DFT results

1. LuO7Si2Y [C2, monoclinic], point defect N_O (site 3 of 4), with 7.14% nitrogen: revPBE total spin moment per cell 1 Bohr magnetons, maximum site-projected spin moment 0.653 Bohr magnetons
2. TaMoSe4 [Cm]: PBE+D3(BJ) avg. interlayer spacing 6.204 Å
3. Al2CS [R3m, rhombohedral]: PET-MAD-S 1.6+D3(BJ) (machine-learned potential) lowest optical-branch frequency at the BZ center (negative for an imaginary mode) 150.6 cm^-1
4. AgBr2Cu [P-4m2, tetragonal]: PBE0 theoretical max. energy gap near EF 2.685 eV, theoretical gap between the highest occupied and lowest unoccupied levels 2.685 eV
5. 2H-NbSe2 [P63/mmc], neutral O interstitial, 24-atom cell: r2SCAN+D3(BJ) N(E) within ~0.4 eV of EF 0.468 states/eV per atom
6. CdHgSe2 [P-4m2, tetragonal]: WC Debye temperature from elastic constants 145.1 K
7. (100) HfO4Ti surface [C2/m, monoclinic], 6.0 Å thick film: DFT (PBEsol) CBM depth below vacuum 4.0 eV
8. Ga2Al2SbAs3 [R3m], (11-20) surface, 4.1 Å film: DFT (PBE) ionisation energy 5.3 eV
9. (0001) hexagonal close-packed Ti surface, 4.6 Å thick film: RPBE N(E) within ~0.2 eV of EF 2.090 states/eV per atom
10. Pd2PtCo3O6 [C2/m], (100) surface, 6.3 Å film: DFT-LDA mean distance to the closest neighbouring atom 1.805 Å, extent of the slab's atomic coordinates along the surface normal 5.831 Å, shortest interatomic contact 1.672 Å
11. (100) Ge2Si surface [C2/m, monoclinic], H-terminated 5.9 Å slab: DFT (PBE) CBM depth below vacuum 3.0 eV
12. MgZnSi2O6 [R3]: rigid-ion Morse (force field) K0 216 GPa
13. H4NiPdS2O10 [P-1]: MACE-MPA-0 (machine-learned potential) K0 34 GPa
14. Zn2SeS [P2]: DFT (PBEsol) frequency of the highest optical mode at Γ in the computed cell 324.6 cm^-1
15. HfTi2Si3C6 [Cm]: DFT (PBE) volume 12 A^3/atom
16. ScCoSi [Pnma], (010) surface, 7.9 Å film: DFT (PBE) N(E) within ~0.2 eV of EF 0.894 states/eV per atom
17. (11-20) BeCdHgTe3 surface [P3m1, trigonal], 4.5 Å thick film: DFT (PBE) γ_surf 0.1 J/m^2
18. cubic BiK3: r2SCAN meta-GGA volume 40 A^3/atom; vs lab value: BiK3 (P63/mmc): volume 45.17 Å³/atom (diffraction)
19. AlAs2B [R3m, rhombohedral], point defect As_Al^{0}, 28-atom simulation cell, with respect to the elemental phases: DFT-LDA formation energy 2.1 eV
20. Al4As4GaP [I-4, tetragonal]: DFT (PBEsol) mh* (harmonic average over directions) 0.231 mₑ, mixing energy relative to GaAl4As5 and GaAl4P5 in the I-4 structure 0.044 meV/atom
21. zinc-blende GaSb: DFT (PBE) (remark: doubtful) vL (polycrystal) 3.661 km s⁻¹, polycrystalline transverse sound velocity 1.874 km s⁻¹, Debye temperature from elastic constants 201.2 K; vs lab value: longitudinal speed of sound 4.3 km/s, transverse speed of sound 2.52 km/s, Debye temperature 266 K (zincblende, 300 K)
22. AsGaIn2Sb2 [Cm, monoclinic], point defect Mg_Ga, sublattice concentration 1/6: DFT (PBE) substitution energy E_sub 0.2 eV
23. LiNaO6Ta2 [R3, rhombohedral]: MACE-MPA-0 (machine-learned potential) elastic stiffness c44 65.36 GPa, frequency of the highest optical mode at Γ in the computed cell 916.8 cm^-1, VRH Poisson's ratio 0.222, vL (polycrystal) 5.347 km s⁻¹, polycrystalline transverse sound velocity 3.197 km s⁻¹, Debye temperature from elastic constants 463.8 K
24. HfPtS2Te2 [Pm, monoclinic]: PBE+D3(BJ) E_f -0.7 eV atom⁻¹